{"compound": "Ti4CuAu3", "space_group": "P4mm", "system": "neutral Cu-site vacancy (V_Cu), in the copper-rich limit", "method": "GGA-PBEsol", "defect formation energy [eV]": 1.3}
{"compound": "Pd5Ag4Al", "space_group": "Cmmm", "method": "r²SCAN", "net moment [μB per atom]": 0.0}
{"compound": "CuZn2GaTe4", "space_group": "I-42m", "system": "(001) surface plane", "method": "r²SCAN", "surface energy [J/m²]": 0.5}
{"compound": "TiSb(PO4)3", "space_group": "R-3", "method": "r2SCAN+U+rVV10", "volume [Å³ per atom]": 13}
{"compound": "ordered GaTe0.25Se0.75", "space_group": "P3m1", "method": "HSE", "calculated least direct gap [eV]": 1.40, "calculated band gap with spin-orbit coupling [eV]": 1.10}
{"compound": "HfSiTe", "space_group": "P4/ncc", "experimental value": "HfSiTe (P4/nmm): density = 8.47 g/cm³ (calculated from lattice parameters)", "method": "r2SCAN+D4", "density [g/cm³]": 7.77, "energy above competing phases [meV/atom]": 16, "states at Fermi level [per eV per atom]": 0.22}
{"compound": "CsAgUTeS2", "space_group": "Cmcm", "method": "r2SCAN+rVV10", "density [g/cm³]": 5.87, "energy above competing phases [meV/atom]": 51, "cohesive energy [eV/atom]": 4.34}
{"compound": "ordered Ga0.5Al1.5GeSb0.5As1.5", "space_group": "R3m", "system": "(11-20) surface plane", "method": "r²SCAN", "surface energy [J/m²]": 0.8}
{"compound": "ScTiW2", "space_group": "P4/nmm", "method": "r²SCAN", "largest atomic moment [μB]": 0.55, "magnetisation [T]": 0.00, "size of the spin polarisation at Fermi level [%]": 0.00, "lead of parallel spins over the best other order [meV per magnetic atom]": -5.9}
{"compound": "beta′-As2Te3", "experimental value": "As2Te3 (C2/m): bulk modulus = 24 GPa (powder, high-pressure X-ray diffraction)", "method": "r2SCAN+D4", "bulk modulus [GPa]": 24}
{"compound": "AlTi6O3", "space_group": "P63/mmc", "system": "(0001) surface plane", "method": "GGA-PBEsol", "work function [eV]": 4.5}
{"compound": "Ti4N5", "space_group": "I4/m", "system": "(100) surface plane", "method": "r²SCAN", "surface energy [J/m²]": 1.5}
{"compound": "K3Ir4P4", "space_group": "I4/mmm", "system": "(001) surface plane", "method": "r2SCAN+rVV10", "work function [eV]": 2.6}
{"compound": "ThGeO", "space_group": "Cmcm", "method": "r²SCAN", "volume [Å³ per atom]": 18}
{"compound": "Ni5Pd7", "space_group": "C2/m", "system": "(310) surface plane", "method": "r²SCAN", "work function [eV]": 4.8}
{"compound": "SeO2", "space_group": "Pna21", "experimental value": "SeO2 (P42/mbc): formation enthalpy = -230 kJ/mol, or -0.795 eV/atom (298 K)", "method": "vdW-DF-cx", "energy of formation [eV per atom]": -0.7}
{"compound": "wolframite-type ScNbO4", "space_group": "P2/c", "experimental value": "band gap = 4.8 eV (monoclinic wolframite-type, powder, UV-vis diffuse reflectance)", "method": "HSE", "calculated band gap [eV]": 5.1}
{"compound": "Rh2ZnTe", "space_group": "I4/mmm", "system": "(110) surface", "method": "r²SCAN", "work function [eV]": 4.1}
{"compound": "kesterite Cu2ZnGeSe4", "experimental value": "band gap = 1.38 eV (powder, diffuse reflectance)", "method": "HSE", "calculated least direct gap [eV]": 1.09, "calculated band gap with spin-orbit coupling [eV]": 1.02}
{"compound": "K2SnTe5", "space_group": "I4/mcm", "method": "G0W0 from r2SCAN (with r2SCAN's spin-orbit coupling added)", "calculated least direct gap by G0W0 with spin-orbit coupling [eV]": 1.09, "calculated excess of the least direct gap over the band gap by G0W0 with spin-orbit coupling [eV]": 0.04}
{"compound": "Cu2CdGaO4", "space_group": "I-42m", "method": "r²SCAN", "remark": "the magnetic order is undecided", "net moment [μB per atom]": 0.0}
{"compound": "Ba3Nb2VO9", "space_group": "P63mc", "method": "r²SCAN", "density [g/cm³]": 6.28, "energy above competing phases [meV/atom]": 34, "cohesive energy [eV/atom]": 6.40}
{"compound": "KTi5O8", "space_group": "Cm", "method": "r²SCAN", "calculated band gap [eV]": 0.0}
{"compound": "HgCd6Te7", "space_group": "R3", "method": "G0W0 from r2SCAN (with r2SCAN's spin-orbit coupling added)", "calculated least direct gap by G0W0 with spin-orbit coupling [eV]": 1.21, "calculated excess of the least direct gap over the band gap by G0W0 with spin-orbit coupling [eV]": 0.00}